Computed values

hafnium zirconium nitride Hf<sub>2</sub>ZrN (Cmmm) by r2SCAN meta-GGA => formation energy -1.05 eV/atom
NbV<sub>6</sub>Mo<sub>2</sub> intermetallic (C2/m), (001) surface, 8.7 Å thin film by r2SCAN meta-GGA => mean distance to the nearest neighbour 2.522 Å, distance between the film's outermost nuclei 7.402 Å, shortest distance between two atoms 2.473 Å
Ti<sub>4</sub>GeSi (P4/mcc) by MS2 => density of states within about 0.4 eV of the Fermi level 0.610 states/eV per atom
In<sub>3</sub>GaAs<sub>2</sub>Sb<sub>2</sub> (C2), Al on the In site (site 2 of 2), 1 out of 12 by HSE06 hybrid DFT => calculated widest gap near the Fermi level 0.529 eV, calculated gap between filled and empty levels 0.529 eV
γ′-TaCo<sub>3</sub>, Na on the Ta site, 1 out of 8 by r2SCAN meta-GGA => lattice constant a 3.602 Å, mean distance from the doped site to its 12 nearest neighbours 2.575 Å, change in volume per atom 0.114 %
Bi<sub>2</sub>Sb<sub>2</sub>S<sub>3</sub>Te<sub>3</sub>, Pb on the Bi site in a sheet, 1 out of 4 by PET-OMat-S (machine-learned potential) => substitution energy -0.15 eV
potassium nickel sulfide K<sub>2</sub>Ni<sub>3</sub>S<sub>4</sub> (Fddd), (010) surface, 5.0 Å thin film by CHGNet 0.3.0 (machine-learned potential) => surface energy 0.41 J/m2
yttrium lutetium silicide Y<sub>3</sub>LuSi<sub>4</sub> (Cm) by DFT (PBEsol) => formation energy -0.88 eV/atom
TlCuTiSe3 (P21/m) by HSE06 hybrid DFT => onset of strong absorption (10 per μm) 1.802 eV, reflectance at 589 nm 37.87 %, refractive index at 589 nm 3.918, extinction coefficient at 589 nm 1.018, refractive index at 193 nm 1.695, extinction coefficient at 193 nm 1.881
tetragonal PtS, Re on the Pt site, 1 out of 16 by DFT (PBEsol) => net spin moment of the cell 3 μB, largest spin moment on one atom 1.451 μB
Cu<sub>2</sub>GeS<sub>2</sub>Se(010) surface (Imm2), 5.6 Å thin film by DFT (PBEsol) => surface energy 0.44 J/m2
BaAg2F12 (P-4m2) by mBEEF (remark: doubtful: it includes the strain energy of another functional's geometry) => formation energy -1.54 eV/atom
Ta<sub>3</sub>TiMo<sub>5</sub> intermetallic (Cm) by DFT (PBEsol) => formation energy -0.13 eV/atom
ZnAl<sub>4</sub>GeN<sub>6</sub> (Cm), C on the N site (site 4 of 4), 1 out of 18 by HSE06 hybrid DFT => lattice constant a 5.454 Å, lattice constant b 9.446 Å, lattice constant c 5.040 Å, mean distance from the doped site to its 4 nearest neighbours 2.001 Å, change in volume per atom 0.894 %
rhodium platinum boride RhPt<sub>2</sub>B (Pmmn), (100) surface, 4.2 Å thin film by DFT (PBEsol) => surface energy 2.49 J/m2
CaPS<sub>3</sub> (P2<sub>1</sub>/c), Se on the S site (site 2 of 3), 1 out of 24 by HSE06 hybrid DFT => calculated widest gap near the Fermi level 4.192 eV, calculated gap between filled and empty levels 4.192 eV
IrCu intermetallic, thin (100)-oriented layer, film thickness ~11 Å, {111}-oriented with respect to the parent cubic axes by DFT-LDA => work function 5.33 eV
cobalt nitride Co<sub>3</sub>N (P6<sub>3</sub>22), Sb on the Co site, 1 out of 18 by mBEEF (remark: doubtful) => density of states within about 0.4 eV of the Fermi level 0.582 states/eV per atom, spin polarisation near the Fermi level -16.42 %, net spin moment of the cell 16.37 μB, largest spin moment on one atom 1.537 μB
GdBi (Fm-3m), (001) surface, 12.6 Å film by WC => density of states within about 0.2 eV of the Fermi level 0.409 states/eV per atom, spin polarisation near the Fermi level -53.60 %, largest spin moment on one atom 6.946 μB
Ba6SbAsCl2Br4 (I4/mmm, tetragonal) by GLLB-SC => mean electron effective mass 0.45 m_e
Ga<sub>3</sub>Al<sub>2</sub>P<sub>4</sub>Sb (R3m) by DFT (PBEsol) => formation energy -0.37 eV/atom
tin zirconium selenide Sn<sub>2</sub>Zr<sub>3</sub>Se<sub>8</sub> (C2/m), (110) surface, 13.3 Å thin film by HSE06 hybrid DFT => mean distance to the nearest neighbour 2.637 Å, distance between the film's outermost nuclei 11.36 Å, shortest distance between two atoms 2.521 Å
copper indium aluminum sulfide Cu<sub>2</sub>InAlS<sub>4</sub> (I-42m), Zn on the Cu site, 1 out of 8 by PET-OMAD-S (machine-learned potential) => substitution energy -0.17 eV
CsCuO (I4/mmm) by r2SCAN meta-GGA => volume 24.5 Å³/atom; vs expt.: CsCuO (Ama2): volume = 25.60 Å³/atom (diffraction)
SrCaGa<sub>4</sub> intermetallic (F-43m), neutral Ca vacancy, 48 atoms per supercell by DFT (PBEsol) (remark: doubtful) => density of states within about 0.4 eV of the Fermi level 0.541 states/eV per atom
WC-type NbN, Zn on the Nb site, with 12.5% zinc by r2SCAN meta-GGA => lattice constant a 2.960 Å, lattice constant c 2.846 Å, mean distance from the doped site to its 6 nearest neighbours 2.274 Å, change in volume per atom -0.594 %
lutetium scandium tantalum oxide LuScTa<sub>2</sub>O<sub>8</sub> (P2) by DFT-LDA (remark: doubtful: it includes the strain energy of another functional's geometry) => formation energy -3.56 eV/atom
RuTlTeO<sub>6</sub> (P312) by DFT (PBEsol) => lattice constant a 5.256 Å, lattice constant c 5.091 Å
TaAu<sub>5</sub> intermetallic (Amm2), (010) surface, 4.2 Å thin film by HSE06 hybrid DFT => work function 4.79 eV
magnesium zinc oxide Mg<sub>2</sub>ZnO<sub>3</sub> (Cmmm), (010) surface, 12.7 Å thin film by DFT (PBEsol) => electron affinity 2.93 eV
EuCuGa<sub>3</sub> intermetallic (I4mm), (100) surface, 4.2 Å thin film by r2SCAN meta-GGA (remark: not the ground state) => work function 3.94 eV
Ba<sub>8</sub>Sb<sub>4</sub>OH<sub>2</sub> (I4/mmm), neutral H vacancy, 30 atoms per supercell by r2SCAN meta-GGA => mean outward shift of the defect site's first shell of neighbours 0.026 Å, largest shift of a host atom 0.417 Å